1. chalcopyrite copper gallium telluride (I-42d, tetragonal): GW (G0W0 from PBE) computed largest energy gap near the Fermi level 0.884 eV, computed energy separation between the highest filled and lowest empty states 0.884 eV [observed: band gap = 1.23 eV (chalcopyrite)]
2. ZrPtSSe3, In(Zr) defect in a sheet, 1 in 6: HSE computed largest energy gap near the Fermi level 1.322 eV, computed energy separation between the highest filled and lowest empty states 0.000 eV
3. MnBiS2Br (C2/m, monoclinic), V(S)^× defect (4-fold site), 30-atom cell: GGA-PBEsol (remark: not the ground state) computed largest energy gap near the Fermi level 0.408 eV, computed energy separation between the highest filled and lowest empty states 0.408 eV
4. Al3PAs2 (Pm, monoclinic), Te(P) defect (site 1 of 2), 1 in 8: HSE computed largest energy gap near the Fermi level 1.930 eV, computed energy separation between the highest filled and lowest empty states 0.000 eV
5. BaSi2 (Pnma), Br substituting for Si (site 1 of 3), 1 in 16: M06-SX (remark: doubtful: a missing or small moment may come from starting with too little spin, or none) computed largest energy gap near the Fermi level 0.523 eV, computed energy separation between the highest filled and lowest empty states 0.000 eV, total spin magnetic moment of the cell 0.000 μB, maximum site-projected spin moment 0.000 μB [observed: undoped BaSi2 (orthorhombic BaSi2 type, Pnma): band gap = 1.3 eV (300 K, indirect)]
6. Ag2CdSnSSe3 (Cm, monoclinic), Fe(Sn) defect, 1 in 4: r²SCAN+rVV10 computed largest energy gap near the Fermi level 0.238 eV, computed energy separation between the highest filled and lowest empty states 0.000 eV
7. delafossite silver aluminate (R-3m, rhombohedral), Ru(Al) defect, 1 in 7: DD-r²SCANH computed largest energy gap near the Fermi level 2.212 eV, computed energy separation between the highest filled and lowest empty states 2.212 eV, total spin magnetic moment of the cell 1 μB, maximum site-projected spin moment 0.877 μB [observed: undoped AgAlO2 (3-layer polytype, R-3m): band gap = 3.2 eV (powder, diffuse reflectance)]
8. KAgZrF6 (P312, trigonal), Br(F) defect, 8.33% Br: r²SCAN computed largest energy gap near the Fermi level 3.546 eV, computed energy separation between the highest filled and lowest empty states 3.546 eV
9. BaZrGeO5 (C2/c, monoclinic), Sb(Ge) defect, 1 in 4: HSE computed largest energy gap near the Fermi level 2.457 eV, computed energy separation between the highest filled and lowest empty states 1.347 eV, total spin magnetic moment of the cell 1 μB, maximum site-projected spin moment 0.202 μB
10. K2PdTe2 (C2/m, monoclinic): r²SCAN+D3(BJ) computed largest energy gap near the Fermi level 0.629 eV, computed energy separation between the highest filled and lowest empty states 0.629 eV
11. VInSbF6 (P3, trigonal), v(F)^× defect (2-fold site), 27-atom cell: rVV10 computed largest energy gap near the Fermi level 0.461 eV, computed energy separation between the highest filled and lowest empty states 0.000 eV
12. NaAuS2O8 (P21/c), neutral O vacancy (site 1 of 4), 48-atom cell: HSE computed largest energy gap near the Fermi level 2.936 eV, computed energy separation between the highest filled and lowest empty states 2.936 eV